Simulation summary

Crystal, Symmetry, System, Method, Remark, Result, experimental value
MnPtCo₂, P4mm, -, PET-OMat-S (machine-learned potential), -, shear modulus (Hill average) 77.43 GPa; Young's modulus (Hill average) 203.5 GPa, -
ordered Si₀.₁₂₅Ge₀.₈₇₅, Amm2, uniaxial strain ∥ [010]: +2%, DFT (LDA), without LO-TO splitting, top optical phonon 378 cm-1, -
LaScAl2O6, P4/mmm, -, MACE-MPA-0+D3(BJ) (machine-learned potential), without LO-TO splitting, top optical phonon 880 cm-1, -
PtPdMn₂, C2/m, -, WC, not the ground state, density of states within about 0.2 eV of the Fermi level 0.931 states/eV per atom; mean Fermi velocity 3.463 10⁵ m/s; spin polarisation near the Fermi level -5.89 %; largest spin moment on one atom 3.638 μB, "PtPdMn2 (L1_0 (CuAu-I type), Pt/Pd disordered, P4/mmm): ordered moment = 4.093 μB (for Mn, 296 K, neutron powder diffraction)"
Ir₂P, Fm-3m, -, WC, -, density of states within about 0.2 eV of the Fermi level 0.299 states/eV per atom; mean Fermi velocity 9.903 10⁵ m/s, -
CsMnSb, P4/nmm, -, DFT-PBEsol, doubtful, Poisson's ratio (Hill average) 0.197, -
ordered HfGe₀.₅Si₀.₅O₄, R3m, -, HSE06@PBE, -, calculated smallest direct gap 6.139 eV, -
Ge2SbAlS5, P3m1, -, HSEsol, -, calculated band gap 0.65 eV, -
LuTaO₄, P-4m2, -, DFT-r2SCAN, -, volume 11.0 Å³/atom, LuTaO4 (P2/c): volume = 11.92 Å³/atom (diffraction)
Cd₂HgS₃, I-4m2, "+2% biaxial strain parallel to (001), zero out-of-plane strain", Stillinger-Weber (force field), without LO-TO splitting, top optical phonon 366 cm-1, -
Y2ScAlO6, Fm-3m, on the lattice of Y2FeAlO6, DFT-PBE, -, mean distance to the nearest neighbour 1.970 Å; mean distance from the Sc site to its 6 nearest neighbours 1.938 Å, -
ordered WS₀.₇₅SeTe₀.₂₅, Cm, uniaxial strain ∥ [010]: +0.8%, rev-vdW-DF2, -, volume 20.4 Å³/atom, -
fcc Ni, -, -, DFT (LDA), -, volume 10.0 Å³/atom, volume = 10.94 Å³/atom (diffraction)
ordered In₀.₅Al₀.₅P₀.₅As₀.₅, P3m1, "biaxial ε_∥ = -0.5%, (0001) plane", GFN1-xTB (tight binding), -, lowest optical phonon at the zone centre (negative if imaginary) 15.14 cm⁻¹, -
TiRh3, Pm-3m, -, DFT-PBEsol, -, density of states within about 0.2 eV of the Fermi level 0.870 states/eV per atom; mean Fermi velocity 4.194 10⁵ m/s, -
Ti3Pt2CuAl6, Imm2, +2% biaxial strain in the (010) plane, DFT (LDA), -, calculated band gap 0.00 eV, -
InLiO, P4/mmm, -, DFT-PBE, -, density 5.519 g/cm³; mean distance to the nearest neighbour 2.181 Å; lattice constant a 3.030 Å; lattice constant c 4.515 Å; mean distance from the Li site to its 4 nearest neighbours 2.142 Å, -
Pb₂ZrSnO₆, P4mm, -, DFT-PBE, -, density 8.198 g/cm³; mean distance to the nearest neighbour 2.159 Å; lattice constant a 5.863 Å; lattice constant c 4.244 Å; mean distance from the Sn site to its first shell of neighbours 2.047 Å, -
LiAu₂CuSe₂, P-6m2, -, DFT (LDA), doubtful: it includes the strain energy of another functional's geometry, energy of formation -0.12 eV/atom, -
FeCo₃Ni₈O₁₆, R3m, -, PBE+U, -, volume 10.2 Å³/atom, -
Al₂B₂N₃Sb, Amm2, -, DFT-PBEsol, -, longest distance from B to its first shell of neighbours 1.460 Å, -
Ge3Hf3N8, R3, -, DFT-r2SCAN, -, calculated band gap 1.50 eV, -
Li₂AsPS₆, Cm, "+3% biaxial strain parallel to (100), zero out-of-plane strain", GW (G₀W₀@PBE), -, calculated band gap 3.04 eV, -
Sr₂HfSnO₆, C2/m, -, DFT-PBEsol, -, volume 13.5 Å³/atom, -
ordered Hf₀.₅Zr₀.₅S₂, P-3m1, using the HfTiS₄ cell parameters, GW (G₀W₀@LDA), -, calculated band gap 1.11 eV, -
Ti3AuC, Pm-3m, -, rSCAN, -, Poisson's ratio (Hill average) 0.229; longitudinal speed of sound in a polycrystal 6.536 km/s; transverse speed of sound in a polycrystal 3.876 km/s; elastic Debye temperature 525.1 K, -
B₄N₃P, Cm, "biaxial ε_∥ = -0.75%, (001) plane", HSE06@PBE, -, calculated band gap 1.99 eV, -
Y₂HfGeO₇, Cm, pressurized to 5 GPa, r2SCAN+rVV10, -, calculated smallest direct gap 2.726 eV, -
InVS2Se2, Cm, +0.75% uniaxial strain along [001], PBE+D3(BJ), -, calculated band gap 0.00 eV, -
PtHg₂, P4/mmm, uniaxial strain ∥ [110]: +3%, DFT-PBEsol, -, calculated band gap 0.00 eV, -
TiTaRu₂, P4/mmm, -, PET-OMat-S (machine-learned potential), -, energy of formation -0.53 eV/atom, -
BaPbTi2S6, P4/mmm, -, DFT (LDA), doubtful: it includes the strain energy of another functional's geometry, energy of formation -1.37 eV/atom, -